With r2SCAN+rVV10, we obtain for Cs2 I6 Li1 V1 (space group P3̄m1) a computed E_gap of 0.78 eV.
With r2SCAN meta-GGA, we obtain for Cu1 Na1 O6 Ti2 (space group Cmmm) a computed E_gap of 0.00 eV.
Calculations on As3 Sb1 Se6 (space group Cm) with r2SCAN+rVV10 yield a computed E_gap of 0.47 eV.
With r2SCAN meta-GGA, we obtain for Be1 Cu2 (space group I4/mcm) a computed E_gap of 0.00 eV.
Calculations on AlTeI (space group P21/m) with HSE06 hybrid DFT yield a computed E_gap of 2.32 eV.
With HSE06 hybrid DFT, we obtain for gold(I) chloride (space group P2₁/m) a computed E_gap of 3.01 eV.
Calculations on Au1 La1 Se2 (space group Pa3̄) with HSE06 hybrid DFT yield a computed E_gap of 2.37 eV.
With DD-r2SCANH with spin-orbit coupling, we obtain for Li2 S4 Si1 Sr1 (space group I4̄2m) a computed E_gap of 4.63 eV. When Li2 S4 Si1 Sr1 (I-42m) is measured, the band gap is 3.94 eV (powder, 295 K, diffuse reflectance).
With r2SCAN+rVV10, we obtain for NaAlS2 (space group I4/mcm) a computed E_gap of 4.03 eV.
With HSE06 hybrid DFT, we obtain for Ca1 Ni1 O3 (space group R3̄c) a computed E_gap of 0.42 eV.
Calculations on Ba1 Te6 U2 (space group Amm2) with DFT (PBE) yield a computed E_gap of 0.00 eV.
Calculations on sodium orthovanadate (space group P2₁/m) with HSE06 hybrid DFT yield a computed E_gap of 5.39 eV.
With HSE06 with spin-orbit coupling, we obtain for Cs2 Sn1 Zn1 (space group Cmcm) a computed E_gap of 1.07 eV.
With r2SCAN+U, we obtain for F5 V2 (space group C2/c) a computed E_gap of 0.00 eV.
With HSE06 hybrid DFT, we obtain for La3 S3 Sn1 (space group C2) a computed E_gap of 0.42 eV.
With HSE06 hybrid DFT, we obtain for Hf3GeO8 (space group Pca21) a computed E_gap of 5.29 eV.
With DD-RSH-CAM with spin-orbit coupling, we obtain for lead bismuth oxybromide (space group P4/mmm) a computed E_gap of 2.01 eV. Experiment gives PbBiO2Br (alloy, I4/mmm) a band gap of 2.64 eV (optical absorption).
With HSE06 hybrid DFT, we obtain for Na1 Nb1 Ni2 Sb2 (space group I4̄2d) a computed E_gap of 0.64 eV.
Calculations on rubidium lithium molybdate (space group Cc) with r2SCANh yield a computed E_gap of 5.99 eV.
Calculations on CaBiO2Br (space group P21/m) with HSE06 hybrid DFT yield a computed E_gap of 4.48 eV.
Calculations on Be1 Mg1 Te2 (space group Pna2₁) with HSE06 hybrid DFT yield a computed E_gap of 3.25 eV.
Calculations on Bi2 Ge7 Te10 (space group R3m) with HSE06 hybrid DFT yield a computed E_gap of 0.22 eV.
With r2SCAN meta-GGA, we obtain for Cu3 Fe4 O12 Th1 (space group Im3̄) a computed E_gap of 0.00 eV.
With r2SCAN+rVV10, we obtain for F5 Pb2 Rb1 (space group I4/mcm) a computed E_gap of 4.36 eV.
With r2SCAN+rVV10, we obtain for GaTeI (space group Pnma) a computed E_gap of 1.80 eV.
With HSE06 hybrid DFT, we obtain for HfTaN3 (space group R3c) a computed E_gap of 2.78 eV.
Calculations on Ba1 Cu2 Se2 (space group I4/mmm) with HSE06 hybrid DFT yield a computed E_gap of 1.26 eV. Experimentally, Ba1 Cu2 Se2 (Pnma) has a band gap of 1.63 eV (diffuse reflectance).
With DD-r2SCANH with spin-orbit coupling, we obtain for O2 Pb1 Sn1 (space group Imma) a computed E_gap of 1.21 eV.
Calculations on Ag1 Co1 F5 (space group P2/m) with r2SCAN+U yield a computed E_gap of 0.87 eV.
Calculations on SrCaPb (space group R-3m) with HSE06 hybrid DFT yield a computed E_gap of 0.93 eV.
With HSE06 hybrid DFT, we obtain for As2 Li4 Sr1 (space group R3̄m) a computed E_gap of 1.47 eV.
With HSE06 hybrid DFT, we obtain for Bi2Be2O5 (space group C2/c) a computed E_gap of 3.50 eV.